{"formula": "Nb6PtAu", "sg": "Pm-3", "xc": "LDA", "volume [Å³ per atom]": 16.7}
{"formula": "MgCd2SeTe2", "sg": "Cm", "case": "external pressure of 8 GPa", "xc": "PET-MAD-S 1.6 (machine-learned potential)", "volume [Å³ per atom]": 28.0}
{"formula": "ordered BeS0.2Te0.8", "sg": "R3m", "xc": "HSE06", "volume [Å³ per atom]": 20.7}
{"formula": "KBa2BiO5", "sg": "Immm", "case": "-2% biaxial strain in the (010) plane", "xc": "HSE06", "theoretical minimum direct band gap [eV]": 3.135}
{"formula": "TiGeO4", "sg": "I-4m2", "case": "+1% biaxial strain in the (001) plane", "xc": "r2SCAN", "volume [Å³ per atom]": 11.1}
{"formula": "MgScTiCSn", "sg": "Pmmm", "case": "under uniaxial strain of +2.25% in the [010] direction", "xc": "SOGGA", "volume [Å³ per atom]": 16.7}
{"formula": "ordered SnPtS3Te0.5Se0.5", "sg": "Cm", "xc": "r2SCAN+rVV10", "me* [m_e]": 0.71}
{"formula": "CsKOsO4", "sg": "I-4", "xc": "MACE-MPA-0 (machine-learned potential)", "volume [Å³ per atom]": 26.8}
{"formula": "InAl2B2As5", "sg": "R3m", "xc": "PBE0-1/3", "theoretical minimum direct band gap [eV]": 1.438}
{"formula": "GaAl5SbAs5", "sg": "P3m1", "xc": "v2-sregTM", "me* [m_e]": 0.14}
{"formula": "MgY3O", "sg": "Pm-3m", "xc": "BEEF-vdW", "electronic density of states near the Fermi level (within about 0.4 eV) [states/eV per atom]": 0.726}
{"formula": "ordered LiCd0.5Zn0.5As", "sg": "R3m", "xc": "rSCAN", "remark": "doubtful: it includes the strain energy of another functional's geometry", "enthalpy of formation [eV atom⁻¹]": -0.58}
{"formula": "InGa5P3As3", "sg": "P3m1", "xc": "MACE-MPA-0 (machine-learned potential)", "B0 [GPa]": 68}
{"formula": "stannite Cu2CdSnTe4", "xc": "LDA", "remark": "without LO-TO splitting", "highest-frequency Γ mode without LO–TO splitting [cm-1]": 188, "lab value": "highest zone-centre phonon = 196 cm⁻¹ (powder, Raman)"}
{"formula": "La2Bi2O4SeS", "sg": "Pm", "xc": "PBEsol", "remark": "doubtful", "hole conductivity effective mass (directional harmonic mean) [m_e]": 0.905}
{"formula": "Sr2PbO4-type cadmium stannate", "xc": "HSE06", "lowest optical phonon frequency at Γ (imaginary shown as negative) [cm-1]": 76.83}
{"formula": "AlIn2Se2O2", "sg": "C2/m", "xc": "r2SCAN", "average distance from the O site to its 5 nearest neighbors [Å]": 2.249}
{"formula": "Ge5Si", "sg": "I-4m2", "xc": "LDA", "theoretical energy band gap [eV]": 0.26}
{"formula": "SrZrSi2O7", "sg": "C2", "case": "(001) biaxial strain, ε∥ = +2%, ε⊥ = 0", "xc": "HSE06+BSE", "Eb^exc of the direct-exciton ground state [eV]": 1.401, "E_opt (first bright exciton) [eV]": 5.045, "refractive index at λ = 589 nm from the Bethe–Salpeter equation": 1.896}
{"formula": "CaGeTe2", "sg": "R-3m", "case": "at 1 GPa", "xc": "r2SCAN", "lattice parameter a [Å]": 4.339, "lattice parameter c [Å]": 21.57, "density ρ [g/cm^3]": 5.212, "average nearest-neighbor distance ⟨dNN⟩ [Å]": 3.051, "d_min(Ca–first shell) [Å]": 3.153, "longest Ca bond length in the first coordination shell [Å]": 3.153}
{"formula": "Cd2SrBr6", "sg": "P-62m", "xc": "AM05", "volume [Å³ per atom]": 27.7}
{"formula": "VCu", "sg": "P4/mmm", "case": "on the lattice of VPt", "xc": "optB86b-vdW", "remark": "without LO-TO splitting", "highest-frequency Γ mode without LO–TO splitting [cm-1]": 216}
{"formula": "Hf2CN4", "sg": "P-3m1", "xc": "r2SCAN", "me* [m_e]": 0.90}
{"formula": "Y2Sc2O", "sg": "P4/mmm", "xc": "LDA", "electronic density of states near the Fermi level (within about 0.2 eV) [states/eV per atom]": 1.079}